- AuS in P21/c: rev-vdW-DF2 Θ$_D$ (elastic) 175.0 K
- LiNbRuGe in F$\bar{4}$3m: DFT-LDA (remark: without LO-TO splitting) highest-frequency Γ mode without LO–TO splitting 447 cm⁻¹
- BiY2FeO6 in R3: TASK (remark: not the ground state) largest local spin magnetic moment μ$_{spin}$ 4.205 Bohr magnetons
- WMo$_2$S$_6$, nanosheet, biaxially strained in plane by +3%: DFT (PBEsol) CBM depth below vacuum 4.6 eV
- CS$_2$ in P4$_2$/mnm, under 6 GPa pressure: HSE06+D3 a-axis lattice constant 4.653 Å, unit-cell parameter c 5.357 Å, mass per unit volume 2.180 g/cm^3, avg. NN distance r$_{NN}$ 1.532 Å, shortest C–neighbor distance in the first coordination shell 1.532 Å, longest C bond length in the first coordination shell 1.532 Å [lab value: CS2 (Cmce) at ambient pressure: density 1.554 g/cm³]
- TiSn3SSe7 in P3m1: r²SCAN+D3(BJ) a-axis lattice constant 3.743 Å, unit-cell parameter c 24.58 Å, mass per unit volume 5.507 g/cm^3, avg. NN distance r$_{NN}$ 2.649 Å
- Be$_2$Zn$_3$S$_3$Te$_2$ in R3m, strained +5.4% in shear between [0001] and [1$\bar{1}$00]: r2SCAN meta-GGA electron band mass 0.24 m_e
- Nb2CSTe in P3m1: PET-OMAD-S (machine-learned potential) (remark: doubtful: it includes the strain energy of another functional's geometry) E$_f$ -0.8 eV per atom
- epsilon-Ti$_2$N in P4$_2$/mnm: mBEEF V/N 12 Å³/atom [lab value: volume 12.37 Å³/atom (diffraction)]
- HfZr4MoSi4 in P4/m: r2SCAN meta-GGA mass per unit volume 7.025 g/cm^3, avg. NN distance r$_{NN}$ 2.598 Å, a-axis lattice constant 6.886 Å, unit-cell parameter c 3.747 Å, mean distance d$_{avg}$ of the 6 nearest atoms from the Zr site 2.775 Å
- MnZn$_4$Cd$_2$ in I4/mmm: r2SCAN meta-GGA (remark: not the ground state) total magnetic moment per atom 0.4 μB/atom
- Ru$_4$Pt in Immm: LAK (remark: doubtful: it includes the strain energy of another functional's geometry) E$_f$ 0.0 eV per atom
- Pb$_3$Cd$_2$S$_3$Te$_2$ in R3m, +1.5% axial strain in the [1$\bar{1}$00] direction: DFT (PBEsol) directionally averaged hole effective mass (harmonic mean) 0.448 m_e, elastic strain energy 0.835 meV atom⁻¹, applied uniaxial stress (σ > 0 for tension) 0.716 GPa
- MgIn$_2$Se$_2$S$_2$ in C2: HSE06 hybrid DFT V/N 27 Å³/atom
- TiSeS4 in P2/m: r²SCAN+D3(BJ) electron band mass 0.35 m_e
- YAuO$_2$ in P6$_3$/mmc: PBE0 calculated energy band gap 4.4 eV
- anatase TiO2 in I41/amd, +1.12% shear strain between [001] and [100]: DFT (PBEsol) calculated energy band gap 2.1 eV [lab value: unstrained TiO2 (anatase, I41/amd): band gap 3.2 eV]
- Sr2VInAl2S8 in P-42m: HSE06 hybrid DFT calculated energy band gap 2.7 eV
- Zr2Pt2GaBi in I-42d, +2% biaxial strain in the (110) plane: r2SCAN meta-GGA electron band mass 0.82 m_e
- TaHfC2 in C2/m, on the lattice of TaNbC2: DFT (PBEsol) calculated energy band gap 0.0 eV
- ordered Cd$_{0.25}$Hg$_{0.25}$Zn$_{0.5}$Te in Pm: r2SCAN meta-GGA Θ$_D$ (elastic) 183.2 K
- Mn$_4$Ni$_5$ in I4/mmm: r2SCAN meta-GGA (remark: not the ground state) mass per unit volume 7.753 g/cm^3, avg. NN distance r$_{NN}$ 2.442 Å, a-axis lattice constant 7.722 Å, unit-cell parameter c 3.687 Å, mean distance d$_{avg}$ of the 12 nearest atoms from the Mn site 2.638 Å
- TiSTe in P3m1, +3.6% biaxial strain in the (0001) plane: r²SCAN+D3(BJ) V/N 25 Å³/atom
- B$_6$P$_5$As in Cm, strained +2.25% in shear between [001] and [010]: M08-HX calculated energy band gap 3.8 eV